Computed values

r²SCAN gives BaLuAgSe3 (Cmcm, orthorhombic) (remark: without LO-TO splitting) a top optical phonon of 184 cm⁻¹.
PBEsol gives Rb2LiIrI4Br2 (C2/m) a mean electron mass of 0.86 electron masses.
PBEsol gives SrHg3F8 (Pm-3m, cubic) a static permittivity of 10.1.
SCAN+rVV10 gives MgCd2ZnTe4 (R3m, rhombohedral) a volume of 32.5 Å³ per atom.
TM gives TiGa2Al3 (P-4m2, tetragonal) a volume of 16.2 Å³ per atom.
PET-OMAD-S (machine-learned potential) gives TiTaW4 (Cmmm, orthorhombic) a volume of 16.0 Å³ per atom.
r²SCAN predicts that cesium iodate (R3m, rhombohedral) has a volume of 20.6 Å³ per atom. When it is measured, the volume is 20.37 Å³/atom (296 K, diffraction).
MACE-MPA-0 (machine-learned potential) predicts that Sc2CoPd (P4/mmm, tetragonal) has a volume of 16.5 Å³ per atom.
HSE06 gives HfNbZnIn (P4mm) a volume of 18.6 Å³ per atom.
PBEsol gives Cu2C (Fm-3m, cubic) (remark: without LO-TO splitting) a top optical phonon of 354 cm⁻¹.
r²SCAN predicts that ordered CdS0.2Se0.8 (R3m, rhombohedral) (remark: without LO-TO splitting) has a top optical phonon of 276 cm⁻¹.
r²SCAN predicts that Ti2AlC MAX phase (P6_3/mmc, hexagonal) has a resistivity from phonons at 300 K (in the basal plane) of 8.382 μΩ cm, a resistivity from phonons at 300 K (along c) of 32.86 μΩ cm, an electron-phonon coupling constant λ of 0.161 and an electrons' mean free path at 300 K of 15.67 nm. Experiment gives it a resistivity of 22.7 μΩ cm (ceramic) and a resistivity of 36 μΩ cm (295 K).
PBEsol predicts that ilmenite LN (ε_biax = +0.5% in the (0001) plane) (remark: without LO-TO splitting) has a top optical phonon of 769 cm⁻¹. As measured, unstrained LiNbO3 (R-3) has a highest zone-centre phonon of 738 cm⁻¹ (powder, Raman scattering).
HSE06 predicts that Ti2AgAu5 (Cmmm, orthorhombic) has a volume of 16.9 Å³ per atom.
PBEsol gives Pd3In (Pm-3m, cubic) (ε_biax = -0.75% in the (111) plane) a volume of 15.5 Å³ per atom.
LAK predicts that Hf2AuCu (P4/mmm, tetragonal) has a density of states within about 0.2 eV of the Fermi level of 0.926 states/eV per atom and a mean Fermi velocity of 3.160 10⁵ m/s.